First-principles data

GeSe (C2/m)
functional: HSE06
computed band gap: 0.00 eV
experiment: GeSe (Pnma): band gap 1.0 eV (single crystal, optical absorption)